compound & symmetry & measured & method & remark & result \\
\hline
VMoSi (vanadium molybdenum silicide) & F$\bar{4}$3m & - & PET-OMat-S (machine-learned potential) & - & elastic stiffness constant C$_{11}$ 118.2 GPa; elastic stiffness constant C$_{12}$ 140.1 GPa; elastic stiffness constant C$_{44}$ 2.02 GPa \\
Ti-Mo-Al compound TiMoAl$_{2}$ & I4/mmm & - & PBEsol & doubtful: the cell is unstable against strain in DFT & elastic stiffness constant C$_{11}$ 148.9 GPa; elastic stiffness constant C$_{12}$ 207.6 GPa; elastic stiffness constant C$_{13}$ 108.6 GPa; elastic stiffness constant C$_{33}$ 240.2 GPa; elastic stiffness constant C$_{44}$ 114.9 GPa \\
RuNbCN & R3m & - & PET-OMat-S (machine-learned potential) & - & elastic stiffness constant C$_{11}$ 496.1 GPa; elastic stiffness constant C$_{12}$ 211.9 GPa; elastic stiffness constant C$_{13}$ 136.9 GPa; elastic stiffness constant C$_{33}$ 217.3 GPa; elastic stiffness constant C$_{44}$ -20.82 GPa \\
Li$_{2}$CP$_{2}$ & I4/mmm & - & PBEsol & - & elastic stiffness constant C$_{11}$ 35.37 GPa; elastic stiffness constant C$_{12}$ 12.41 GPa; elastic stiffness constant C$_{13}$ 18.61 GPa; elastic stiffness constant C$_{33}$ 24.44 GPa; elastic stiffness constant C$_{44}$ -0.36 GPa \\
CdCuSi & P63/mmc & - & PET-MAD-S 1.6 (machine-learned potential) & - & elastic stiffness constant C$_{11}$ 145.8 GPa; elastic stiffness constant C$_{12}$ 95.10 GPa; elastic stiffness constant C$_{13}$ 63.00 GPa; elastic stiffness constant C$_{33}$ 71.29 GPa; elastic stiffness constant C$_{44}$ -5.31 GPa \\
LaYO$_{3}$ (lanthanum yttrium oxide) & P$\bar{6}$m2 & - & PET-OMAD-S (machine-learned potential) & - & elastic stiffness constant C$_{11}$ 126.2 GPa; elastic stiffness constant C$_{12}$ 85.75 GPa; elastic stiffness constant C$_{13}$ 54.65 GPa; elastic stiffness constant C$_{33}$ 290.1 GPa; elastic stiffness constant C$_{44}$ -0.63 GPa \\
Mo-Al compound Mo$_{3}$Al$_{5}$ & P4/mmm & - & PET-OMat-S (machine-learned potential) & doubtful: the cell is unstable against strain in DFT & elastic stiffness constant C$_{11}$ 155.1 GPa; elastic stiffness constant C$_{12}$ 196.0 GPa; elastic stiffness constant C$_{13}$ 107.6 GPa; elastic stiffness constant C$_{33}$ 206.1 GPa; elastic stiffness constant C$_{44}$ 70.24 GPa \\
InAuPdCu & P3m1 & - & PBEsol & doubtful: the cell is unstable against strain in DFT & elastic stiffness constant C$_{11}$ 100.2 GPa; elastic stiffness constant C$_{12}$ 115.8 GPa; elastic stiffness constant C$_{13}$ 95.35 GPa; elastic stiffness constant C$_{33}$ 209.8 GPa; elastic stiffness constant C$_{44}$ 41.53 GPa \\
ScMg4 & I4/m & - & PET-OMAD-S (machine-learned potential) & - & elastic stiffness constant C$_{11}$ 61.95 GPa; elastic stiffness constant C$_{12}$ 21.91 GPa; elastic stiffness constant C$_{13}$ 31.80 GPa; elastic stiffness constant C$_{33}$ 62.66 GPa; elastic stiffness constant C$_{44}$ 32.17 GPa \\
LiN$_{3}$ (lithium nitride) & R$\bar{3}$m & - & PBEsol & doubtful: the cell is unstable against strain in DFT & elastic stiffness constant C$_{11}$ 58.38 GPa; elastic stiffness constant C$_{12}$ 19.07 GPa; elastic stiffness constant C$_{13}$ 17.54 GPa; elastic stiffness constant C$_{33}$ 166.1 GPa; elastic stiffness constant C$_{44}$ -15.34 GPa \\
LaAlO$_{3}$ (lanthanum aluminum oxide) & P$\bar{6}$m2 & - & PBEsol & doubtful: the cell is unstable against strain in DFT & elastic stiffness constant C$_{11}$ 185.9 GPa; elastic stiffness constant C$_{12}$ 126.6 GPa; elastic stiffness constant C$_{13}$ 41.53 GPa; elastic stiffness constant C$_{33}$ 360.5 GPa; elastic stiffness constant C$_{44}$ -101.6 GPa \\
LaPS$_{4}$ & I$\bar{4}$ & - & PBEsol & doubtful: the cell is unstable against strain in DFT & elastic stiffness constant C$_{11}$ 65.07 GPa; elastic stiffness constant C$_{12}$ 96.81 GPa; elastic stiffness constant C$_{13}$ 32.15 GPa; elastic stiffness constant C$_{33}$ 49.46 GPa; elastic stiffness constant C$_{44}$ 21.06 GPa \\
K & Im-3m & C11 3.71 GPa (bcc, single crystal, 295 K), C12 3.18 GPa (single crystal, 298 K), C44 1.9 GPa & PET-OMAD-S (machine-learned potential) & - & elastic stiffness constant C$_{11}$ 1.21 GPa; elastic stiffness constant C$_{12}$ 6.14 GPa; elastic stiffness constant C$_{44}$ 3.10 GPa \\
Tl-Mg-Bi compound TlMgBi & P4/nmm & - & SevenNet-0 (machine-learned potential) & doubtful: it relaxed to a cell whose proportions differ from the given one's by over 8% & elastic stiffness constant C$_{11}$ 31.22 GPa; elastic stiffness constant C$_{12}$ 24.83 GPa; elastic stiffness constant C$_{13}$ 21.34 GPa; elastic stiffness constant C$_{33}$ 25.71 GPa; elastic stiffness constant C$_{44}$ -1.47 GPa \\
TiMoC (titanium molybdenum carbide) & P3m1 & - & PBEsol & doubtful: the cell is unstable against strain in DFT & elastic stiffness constant C$_{11}$ 423.5 GPa; elastic stiffness constant C$_{12}$ 160.4 GPa; elastic stiffness constant C$_{13}$ 123.1 GPa; elastic stiffness constant C$_{33}$ 415.5 GPa; elastic stiffness constant C$_{44}$ 5.96 GPa \\
WRu2Pt & Fm-3m & - & PBEsol & doubtful: the cell is unstable against strain in DFT & elastic stiffness constant C$_{11}$ 191.2 GPa; elastic stiffness constant C$_{12}$ 379.2 GPa; elastic stiffness constant C$_{44}$ 208.1 GPa \\
Ti-Rh-Ir-Al compound TiRhIrAl & P4mm & - & PBEsol & doubtful: the cell is unstable against strain in DFT & elastic stiffness constant C$_{11}$ 152.8 GPa; elastic stiffness constant C$_{12}$ 310.5 GPa; elastic stiffness constant C$_{13}$ 177.1 GPa; elastic stiffness constant C$_{33}$ 363.9 GPa; elastic stiffness constant C$_{44}$ 96.02 GPa \\
RuIrGeTi & P4mm & - & PBEsol & doubtful: the cell is unstable against strain in DFT & elastic stiffness constant C$_{11}$ 219.0 GPa; elastic stiffness constant C$_{12}$ 303.8 GPa; elastic stiffness constant C$_{13}$ 161.3 GPa; elastic stiffness constant C$_{33}$ 385.5 GPa; elastic stiffness constant C$_{44}$ 58.55 GPa \\
Zr2As2S & P-3m1 & - & PBEsol & doubtful: the cell is unstable against strain in DFT & elastic stiffness constant C$_{11}$ 107.2 GPa; elastic stiffness constant C$_{12}$ 25.76 GPa; elastic stiffness constant C$_{13}$ 8.89 GPa; elastic stiffness constant C$_{33}$ 38.88 GPa; elastic stiffness constant C$_{44}$ -106.7 GPa \\